## MgO3Re [R3c, rhombohedral]
r2SCAN results
volume: 10.7 Å³/atom

## CaLa3Mg5 [P63/mmc]
r2SCAN results
volume: 30.7 Å³/atom

## Ca3Nb3O12TiY [Pc, monoclinic]
r2SCAN results
volume: 12.0 Å³/atom

## CrVO3 [R-3]
r²SCAN+U results
volume: 9.9 Å³/atom

## N2O7Pt [P-3, trigonal]
r²SCAN+rVV10 results
volume: 11.8 Å³/atom

## Zr4VFe6Al [P-3m1]
PBEsol results
volume: 14.2 Å³/atom

## PTi [F-43m, cubic]
r2SCAN results
volume: 21.2 Å³/atom

## Si6Sn [P21/m, monoclinic]
r2SCAN results
volume: 21.7 Å³/atom

## Ag6Au2Te3S [Imm2]
r²SCAN+rVV10 results
volume: 22.9 Å³/atom

## Fe2MoO6 [Cmc21, orthorhombic]
HSE06 results
volume: 14.9 Å³/atom

## orthorhombic AgInS2
HSE06 results
volume: 24.8 Å³/atom
expt.: volume 24.22 Å³/atom (diffraction)

## CuO3Sc [R3c, rhombohedral]
r²SCAN+U results
volume: 10.4 Å³/atom

## CuGaSi2 [C2/m, monoclinic]
r2SCAN results
volume: 17.4 Å³/atom

## brannerite-type ZnV2O6 [C2/m]
r²SCAN+U results
volume: 11.1 Å³/atom
expt.: ZnV2O6 (C2): volume 11.07 Å³/atom (diffraction)

## CMoSr [P-3m1, trigonal]
r2SCAN results
volume: 19.2 Å³/atom

## BO6Sn2V [P-1, triclinic]
r²SCAN+rVV10 results
volume: 11.8 Å³/atom

## Al4BeRh5 [P4/mmm, tetragonal]
r2SCAN results
volume: 12.7 Å³/atom

## RhVS4 [P41]
HSE06+D3 results
volume: 16.5 Å³/atom

## LuOF [P21/c]
r2SCAN results
volume: 13.3 Å³/atom

## Mn2O5W [P21/c, monoclinic]
r²SCAN+U results
volume: 13.1 Å³/atom

## B2CS2Si [R3m, rhombohedral]
r²SCAN+rVV10 results
volume: 12.7 Å³/atom

## AgO2Ti [P63/mmc, hexagonal]
r²SCAN+U results
volume: 14.7 Å³/atom

## FS4Ti3 [P1, triclinic]
r²SCAN+rVV10 results
volume: 17.0 Å³/atom

## Cs2KMg3P3 [P4/nmm, tetragonal]
r²SCAN+rVV10 results
volume: 27.1 Å³/atom

## Al2S6TiZn [Imma, orthorhombic], no spin
r²SCAN+rVV10 results
volume: 18.5 Å³/atom

## B3Pd [P-3m1, trigonal]
r2SCAN results
volume: 8.9 Å³/atom

## Al2FeNi [Fm-3m, cubic]
r2SCAN results
volume: 11.8 Å³/atom

## FeNb2 [Cmmm, orthorhombic]
r2SCAN results
volume: 16.0 Å³/atom

## orthorhombic GeMnNi
r2SCAN results
volume: 13.2 Å³/atom

## AsMg3P2Y [P63mc, hexagonal]
r²SCAN+rVV10 results
volume: 22.6 Å³/atom

## Zn2FeScO5 [P-3m1]
r²SCAN+U results
volume: 11.6 Å³/atom

## F4Rh3 [P-1, triclinic]
r2SCAN results
volume: 12.3 Å³/atom